When C8H32B6CrO2 (space group No. 14) (at 6 GPa) is calculated with rVV10 (remark: not the ground state; doubtful: the run may have ended in a false, metastable or unconverged electronic or spin state), the cell volume per atom is 6.5 A^3/atom. In experiments on C8H32B6CrO2 (P21/c) at ambient pressure, the volume is 8.84 Å³/atom (193 K, diffraction).
We ran DFT (PBEsol) on K2MnF4 (space group No. 69) and found that its cell volume per atom is 16.3 A^3/atom.
When YPt2Ge2 (space group P4/nmm) is calculated with PET-OMat-S (machine-learned potential) (remark: doubtful: it relaxed to a cell whose proportions differ from the given one's by over 8%), the E_form is -0.88 eV per atom.
We ran SCAN on Sr3PbTi2O9 (space group No. 164) and found that its computed band gap Eg is 2.54 eV.
We ran r2SCAN meta-GGA on Sc2TeS (space group R3m) and found that its unit-cell parameter a is 3.814 Å, its unit-cell edge length c is 20.20 Å, its mass density is 4.886 g/cm3, its ⟨dNN⟩ is 2.679 Å, its shortest bond length from Te to its first coordination sphere is 2.950 Å and its maximum first-shell Te–neighbour separation r_max is 2.982 Å.
We ran PBEsol+SOC on Fe2Ir4GaAl (space group P4/mmm) and found that its magnetization M is 1.05 μB/atom.
When SbP3 (space group No. 146) is calculated with DFT (PBEsol), the median of the optical transition energies is 1.644 eV.
We ran HSE06 hybrid DFT on RuFe3Al4 (space group P4/mmm) (remark: doubtful: it relaxed to a cell whose proportions differ from the given one's by over 8%) and found that its density of states N(E) averaged over approximately EF ± 0.2 eV is 0.270 states/eV per atom, its degree of spin polarisation around EF is -38.54 % and its largest local spin magnetic moment μ_spin is 2.853 Bohr magnetons.
When CsCr5Se8 (space group No. 12) (at 0.5 GPa) is calculated with PET-OMat-S (machine-learned potential), the cell volume per atom is 22.4 A^3/atom.
When ordered BeGeP1.5Sb0.5 (space group No. 5) is calculated with PET-MAD-S 1.6 (machine-learned potential), the E_form is -0.20 eV per atom.
We ran DFT (PBEsol) on CuCNS (space group No. 186) (-0.8% uniaxial strain along [1-100]) and found that its effective mass of electrons is 0.77 m0.
We ran HSE06 hybrid DFT on CuFeCl3I (space group No. 1) (remark: not the ground state) and found that its magnetization M is 0.83 μB/atom.
When Ca2HfS4 (space group Pbam) (on the lattice of Sr2HfS4) is calculated with DFT (PBEsol), the effective mass of electrons is 0.54 m0.
When Mg4PbP2Sb2 (space group No. 123) (on the lattice of Mg4PbP2As2) is calculated with r2SCAN meta-GGA (remark: doubtful: the average over energy may be far from the value at the Fermi level itself, and can even change the other way), the density of states N(E) averaged over approximately EF ± 0.2 eV is 0.525 states/eV per atom.
We ran r2SCAN meta-GGA on VAg8 (space group No. 139) (spins alternating (110) planes) (remark: doubtful: it includes the strain energy of another functional's geometry) and found that its energy difference E − EFM (reference initialized as FM) is 62.92 meV per V atom.
When HfInSe2 (space group R-3m) is calculated with r2SCAN meta-GGA, the density of states N(E) averaged over approximately EF ± 0.2 eV is 0.424 states/eV per atom and the average Fermi velocity is 6.088 10⁵ m/s.
We ran PET-MAD-S 1.6+D3(BJ) (machine-learned potential) on ordered In0.75Ga0.25Se (space group No. 160) and found that its E_form is -0.66 eV per atom.
We ran MACE-MPA-0 (machine-learned potential) on MgZn5Se6 (space group R3) and found that its lowest zone-center optical phonon frequency (negative if imaginary) is 52.06 1/cm.
We ran r²SCAN+SOC on Cr3Si-type Nb3Al (at 4.5 GPa) and found that its density of states N(E) averaged over approximately EF ± 0.2 eV is 1.426 states/eV per atom.
We ran r2SCAN meta-GGA on RbVBr3 (space group P63/mmc) (+0.75% uniaxial strain along [1-100]) and found that its magnetization M is 0.60 μB/atom.
We ran HSE06 hybrid DFT on Ir3Pt5 (space group No. 123) and found that its computed band gap Eg is 0.00 eV.
We ran DFT (PBEsol) on CsKS (space group Pnma) and found that its cell volume per atom is 33.7 A^3/atom.
We ran HSE06+D3(BJ) on C3H6N8O6 (space group No. 2) (at 1 GPa) and found that its lowest zone-center optical phonon frequency (negative if imaginary) is 40.35 1/cm.
We ran PET-MAD-S 1.6 (machine-learned potential) on AgCuF6 (space group P312) (+3.6% shear strain between [1-100] and [0001]) and found that its energy relative to the unstrained structure is 0.942 meV per atom and its tangential stress is 0.778 GPa.
When K3AsS4 (space group No. 217) is calculated with PET-MAD-S 1.6 (machine-learned potential), the E_form is -1.06 eV per atom.
When CuGeSiP3 (space group Cm) is calculated with DFT (PBEsol), the density of states N(E) averaged over approximately EF ± 0.4 eV is 0.205 states/eV per atom.
We ran SCAN+rVV10 on ordered Ta0.5Nb0.5S2 (space group No. 160) and found that its density of states N(E) averaged over approximately EF ± 0.2 eV is 0.601 states/eV per atom.
We ran vdW-DF2 on Ga4AlBAs6 (space group No. 156) (-1% biaxial strain in the (11-20) plane) and found that its cell volume per atom is 23.6 A^3/atom.
When Fe5Co2Pd (space group I-4m2) is calculated with DFT (PBEsol) (remark: doubtful: the cells may differ in a second way, such as a distortion that only some of them made, so their differences needn't come from the stated change), the density of states N(E) averaged over approximately EF ± 0.2 eV is 0.954 states/eV per atom, the degree of spin polarisation around EF is -56.21 % and the largest local spin magnetic moment μ_spin is 2.670 Bohr magnetons.
We ran GFN1-xTB (tight binding) on PtNb2S6 (space group C2/m) (at 3 GPa) and found that its density of states N(E) averaged over approximately EF ± 0.2 eV is 0.353 states/eV per atom.
We ran DFT (PBEsol) on Mg3NbAu4 (space group P4/mmm) and found that its B0 is 113 GPa.
We ran GW (G₀W₀@r²SCAN) on Rb2TlPO4 (space group Imm2) and found that its optical absorption threshold at 10 per micron is 6.017 eV, its reflectance at 589 nm is 6.788 %, its refractive index n (λ = 589 nm) is 1.705, its extinction coefficient k at 589 nm is 0.000, its refractive index n (λ = 193 nm) is 2.076 and its extinction coefficient k at 193 nm is 0.352.